Calculated properties

PET-OMAD-S (machine-learned potential) run on HfSi2N4 (space group P2_1/m, no. 11) finished: volume = 12 A^3/atom
PBE+D3(BJ) run on stannite-type copper cadmium tin selenide finished: volume = 24 A^3/atom [observed: volume = 24.26 Å³/atom (diffraction)]
PET-OMAD-S (machine-learned potential) run on Nb5CN4 (space group R-3m), at 3 GPa finished: volume = 11 A^3/atom
PBEsol run on Ga4PAs3 (space group Pc) finished: volume = 22 A^3/atom
GFN1-xTB (tight binding) run on TiO2(B) (space group C2/m), +1.5% biaxial strain in the (001) plane finished: volume = 11 A^3/atom [observed: unstrained TiO2 (P42/mnm): volume = 10.41 Å³/atom (diffraction)]
SevenNet-0 (machine-learned potential) run on AgLiCuS2 (space group I-4m2, no. 119) finished: volume = 17 A^3/atom
r2SCAN run on Lu2CuGa8 (space group P4/mmm) finished: volume = 18 A^3/atom
CHGNet 0.3.0 (machine-learned potential) run on antifluorite dimagnesium stannide (space group Fm-3m, no. 225), pressure: 3 GPa finished: volume = 25 A^3/atom [observed: Mg2Sn (Fm-3m) at ambient pressure: volume = 25.73 Å³/atom (diffraction)]
PBEsol run on Al3FeCo2Ni2 (space group I4mm, no. 107) finished: volume = 11 A^3/atom
MACE-MPA-0 (machine-learned potential) run on AuIn (space group P4/mmm, no. 123), [001] axis strained uniaxially by +2% finished: volume = 21 A^3/atom
PET-OMat-S (machine-learned potential) run on CdZnHf4O10 (space group Amm2, no. 38) finished: volume = 14 A^3/atom
PET-OMAD-S (machine-learned potential) run on Cu2HgCl4 (space group I-42m, no. 121) finished: volume = 23 A^3/atom
PBE run on K2PdC2 (space group P-3m1, no. 164), -1.5% (10-10) biaxial strain finished: volume = 24 A^3/atom
PBE run on Pt2TaSi (space group Pmc21) finished: volume = 16 A^3/atom
PBEsol run on Na3AsSe4 (space group P-42_1c, no. 114), +2.25% (001) biaxial strain (remark: doubtful: the cell may not be fully relaxed) finished: volume = 25 A^3/atom
PBE run on TiPt3Si3Ge (space group Pm, no. 6), [010] axis strained uniaxially by -1% finished: volume = 16 A^3/atom